DFT results

At the DFT (r2SCAN) level, Ti6ON5 (#12) shows a formation energy of -2.1 eV/atom.

At the the study of adsorption in HSE06 (starting from r2SCAN's structures) level, the (011) surface of beta-Al2TiO5 (Cmcm) shows an energy of adsorption of CO from the Heyd–Scuseria–Ernzerhof (HSE06) functional of -0.31 eV.

According to DFT (r2SCAN), a dilute Ta impurity in TaSc7B16 (#191) has an impurity solution enthalpy of -3.09 eV, a dopant solution energy at the solubility limit of 0.07 eV and a dopant relaxation volume of -4.7 Å^3.

According to r2SCAN+rVV10, the Pt5Sc6 (110) surface (#71) has a surface energy of 1.6 J/m².

According to DFT (r2SCAN), the SnAl2Ti5 (114) surface (#139) has a surface energy of 1.6 J/m².

At the DFT (r2SCAN) level, Ag3TaSe4 (P-43m) shows a rigidity modulus of 10 GPa and an E-modulus of 25 GPa.

According to G0W0 from r2SCAN, BiAgOTe (#129) has a computed E_g^QP (G₀W₀) of 0.64 eV.

According to DFT (r2SCAN), ZnHgCa2S4 (#121) has a splitting between the lowest and next conduction bands at the conduction band minimum of 1.72 eV, a minimum energy spacing between the highest and second-highest valence bands near the band edge of 0.00 eV, a minimum eigenvalue of the hole effective-mass tensor of 2.03 m_0, an effective hole mass m_h* along the direction of largest mass of 3.73 m_0, an absolute VBM offset between spin channels of 0.00 eV and a vertical energy spacing from the valence band edge to the next band below of 0.00 eV.

According to evGW0 from r2SCAN, KCl (potassium chloride) has a smallest direct gap from eigenvalue self-consistent GW0 of 8.90 eV. Measurements on it find a band gap of 8.5 eV (NaCl type).

At the DFT (PBEsol) level, Bi16Au12La11Sb (#81) shows a V/N of 27 A^3/atom.

At the DFT (r2SCAN) level, CuBaTe2 (#129) shows a V/N of 31 A^3/atom.

At the band alignment in G0W0 (on r2SCAN's bands) level, a (100)-oriented surface of Y2O2Te (yttrium oxytelluride) (#139) shows an IP (G0W0) of 4.86 eV and an E_vac − E_CBM (G_0W_0) of 2.61 eV.

At the r2SCAN+rVV10 level, the Si2H2S3 (111) surface (#114) shows a surface energy of 0.2 J/m².

At the r2SCAN+rVV10 level, EuGe2-type calcium disilicide shows a V/N of 21 A^3/atom. In the lab, CaSi2 (P-3m1) shows a volume of 22.25 Å³/atom (diffraction).

According to r2SCANh, Zn31MgO16Se16 (#5) has a net magnetization of 0.0 μB per atom.

At the r2SCAN+rVV10 level, InSiS3 (P1) shows a calculated density of 3.38 g cm⁻³, a decomposition energy (negative if stable) of 23 meV atom⁻¹ and an atomization energy per atom of 4.04 eV/atom.